{"formula": "HfTi2VN4", "sg": "P2/m", "xc": "DFT (LDA)", "magnetic moment per atom [Bohr magnetons per atom]": 0.0}
{"formula": "In₂PN", "sg": "#115", "xc": "r2SCAN+D3(BJ)-ATM", "atomic volume [A^3/atom]": 20}
{"formula": "ordered W₀.₅Mo₀.₅S₂", "case": "two-dimensional crystal, +3% uniaxial strain in its plane, at right angles to a shortest lattice vector", "xc": "DFT-PBEsol", "IP [eV]": 5.8}
{"formula": "ordered Mg₀.₂₅Cd₀.₅Zn₀.₂₅Se", "sg": "#38", "case": "-2.4% uniaxial strain along [100]", "xc": "DFT (LDA)", "computed direct band gap [eV]": 0.735}
{"formula": "PtPdSi", "sg": "F-43m", "xc": "PET-OMat-S (machine-learned potential)", "bulk modulus K [GPa]": 172}
{"formula": "ordered Rb₀.₅Li₀.₅Te", "sg": "#194", "case": "at 1.5 GPa", "xc": "DFT-PBEsol", "lattice constant a [angstrom]": 4.723, "unit-cell parameter c [angstrom]": 13.91, "ρ [g/cm³]": 4.295, "average nearest-neighbor distance [angstrom]": 2.989, "mean bond length between the Rb site and its 6 nearest neighbours [angstrom]": 3.450}
{"formula": "KMg₂Se₂", "sg": "#139", "case": "at 1.5 GPa", "xc": "SevenNet-l3i5 (machine-learned potential)", "atomic volume [A^3/atom]": 28}
{"formula": "ordered W₀.₅Mo₀.₅S₀.₇₅Te₁.₂₅", "sg": "#6", "case": "-1.2% biaxial strain in the (001) plane", "xc": "rev-vdW-DF2", "atomic volume [A^3/atom]": 22}
{"formula": "ordered Sn₀.₅Si₀.₅O₂", "sg": "#5", "case": "+3% uniaxial strain along [001]", "xc": "DFT-PBEsol", "strain energy per atom [meV atom⁻¹]": 0.966, "tension-positive uniaxial stress [GPa]": 0.801}
{"formula": "Cs2InAgCl6 double perovskite", "sg": "Fm-3m", "xc": "DFT-PBEsol", "atomic volume [A^3/atom]": 28, "expt.": "volume = 28.68 Å³/atom (213 K, diffraction)"}
{"formula": "W₂MoS₃Se₃", "sg": "#8", "case": "+0.8% biaxial strain in the (001) plane", "xc": "GFN1-xTB (tight binding)", "atomic volume [A^3/atom]": 18}
{"formula": "VN", "sg": "#186", "case": "at 8 GPa", "xc": "CHGNet 0.3.0 (machine-learned potential)", "remark": "doubtful: it relaxed to a cell whose proportions differ from the given one's by over 8%", "atomic volume [A^3/atom]": 10, "expt.": "VN (Fm-3m) at ambient pressure: volume = 8.77 Å³/atom (diffraction)"}
{"formula": "YScTi₂O₇", "sg": "#5", "case": "+2% uniaxial strain along [100]", "xc": "SevenNet-l3i5 (machine-learned potential)", "atomic volume [A^3/atom]": 14}
{"formula": "La₂SSe₂", "sg": "#187", "xc": "DFT (LDA)", "ΔEf [eV/atom]": -1.7}
{"formula": "Sr₂HfFeO₆", "sg": "#225", "xc": "AM05", "magnetic moment per atom [Bohr magnetons per atom]": 0.2}
{"formula": "CaCo₄O₈", "sg": "#166", "case": "+1% uniaxial strain along [0001]", "xc": "DFT-PBEsol", "atomic volume [A^3/atom]": 11}
{"formula": "Hg2ZnS2Se", "sg": "P3m1", "case": "-3% uniaxial strain along [1-100], other dimensions held", "xc": "DFT-PBE", "strain energy per atom [meV atom⁻¹]": 5.432, "tension-positive uniaxial stress [GPa]": -2.301}
{"formula": "ordered In₀.₂₅Ga₀.₇₅BO₃", "sg": "#155", "case": "-0.8% biaxial strain in the (0001) plane", "xc": "DFT-PBE", "strain energy per atom [meV atom⁻¹]": 1.934, "average in-plane stress (σxx + σyy)/2 (tensile > 0) [GPa]": -3.645}
{"formula": "NiAs-type FeO", "case": "+4.5% uniaxial strain along [11-20], other dimensions held", "xc": "DFT-PBE", "average nearest-neighbor distance [angstrom]": 2.158, "minimum first-shell coordination distance d_min of Fe [angstrom]": 2.158, "longest Fe–neighbour distance in the first coordination sphere [angstrom]": 2.175}
{"formula": "NaCl-type SnTe", "case": "+2.4% uniaxial strain along [110]", "xc": "DFT (r2SCAN)", "atomic volume [A^3/atom]": 33, "expt.": "unstrained SnTe (Fm-3m): volume = 31.55 Å³/atom (diffraction)"}
{"formula": "TaSi", "sg": "#65", "xc": "LAK", "DOS near EF (about ±0.2 eV) [states/eV per atom]": 0.377, "Fermi-surface average of vF [10⁵ m/s]": 8.873}
{"formula": "ordered GaTe₀.₅Se₀.₅", "sg": "#186", "xc": "PBE+D3(BJ)", "ΔEf [eV/atom]": -0.4}
{"formula": "ordered Sn₀.₁Si₀.₉", "sg": "#119", "case": "-0.5% uniaxial strain along [001]", "xc": "DFT-PBEsol", "lowest ω_opt(Γ) (< 0 if imaginary) [cm⁻¹]": 67.65}
{"formula": "wurtzite BN", "case": "-2.25% biaxial strain in the (0001) plane, other dimensions held", "xc": "GFN1-xTB (tight binding)", "remark": "without LO-TO splitting", "ω_max(Γ) [cm⁻¹]": 1092, "expt.": "unstrained BN (hexagonal layered (h-BN), P63/mmc): highest zone-centre phonon = 1365 cm⁻¹ (powder, Raman spectroscopy)"}